Simulation summary

1. BaIr (space group R-3m): r²SCAN+D3(BJ) volume 35.4 Å³/atom
2. ZnAlBiTe (space group R3m): DFT-r2SCAN computed smallest direct gap 0.694 eV
3. calcium scandate (space group P21/m): DFT-r2SCAN (remark: without LO-TO splitting) highest zone-center phonon frequency 602 cm-1
4. RbLaF4 (space group P4/mmm): PET-MAD-S 1.6 (machine-learned potential) formation energy -4.02 eV/atom
5. Li2YSbTe2Se2 (space group P2/m): DFT-r2SCAN (remark: doubtful: the cell and its end members may not have kept one structure) energy of mixing from Li2YSbTe4 and Li2YSbSe4 in the P2/m structure 47.54 meV/atom
6. In2AlAs2Sb (space group P3m1): MACE-MPA-0 (machine-learned potential) (remark: without LO-TO splitting) highest zone-center phonon frequency 286 cm-1
7. BeZn2SeTe2 (space group P63mc): DFT-HSE06 computed smallest direct gap 1.790 eV, hole mass (harmonic mean over directions) 0.312 m_e
8. gallium vanadate (space group I41/amd), P = 6 GPa: DFT-r2SCAN volume 10.5 Å³/atom
9. Cs2ScInTe4 (space group C2): DFT (LDA) formation energy -0.94 eV/atom
10. NbSiAs (space group P4/nmm): optB88-vdW formation energy -0.51 eV/atom
11. Sr2CuO3 (space group Immm): DFT-HSE06 computed band gap 0.00 eV; vs measured: band gap 1.5 eV (single-chain cuprate)
12. CaIrGa3 (space group I4mm), fixed CaIrSn3 cell: DFT-r2SCAN (remark: doubtful: a control may not isolate what it is meant to, or may not be quite as described) density of states within about 0.2 eV of the Fermi level 0.470 states/eV per atom, Drude plasma energy (mean over directions) 3.026 eV, Drude plasma energy (in the basal plane) 2.591 eV, Drude plasma energy (along c) 3.747 eV, resistivity times mean free path, ρλ (mean over directions) 26.88 10⁻¹⁶ Ω m², resistivity times mean free path, ρλ (in the basal plane) 36.00 10⁻¹⁶ Ω m²
13. barium hexafluoroiridate(IV) (space group R-3m), ε_biax = -1.5% in the (11-20) plane: DFT-r2SCAN (remark: doubtful: the cells may be in different spin or electronic states, so their differences needn't come from the stated change) lowest optical phonon at the zone centre (negative if imaginary) -54.29 cm⁻¹
14. CuSiP2 (space group I-42d): PET-MAD-S 1.6 (machine-learned potential) bulk modulus 93 GPa
15. Sr2TiNbO6 (space group I4/m): vdW-DF2 (remark: doubtful: it includes the strain energy of another functional's geometry) formation energy -3.38 eV/atom
16. nickel disilicide (space group Fm-3m), +1% axial strain in the [110] direction: DFT-r2SCAN phonon-limited resistivity at 300 K 11.6 μΩ cm; vs measured: unstrained NiSi2 (Fm-3m): resistivity 50 μΩ cm (approximate value, silicide formed at 750 C)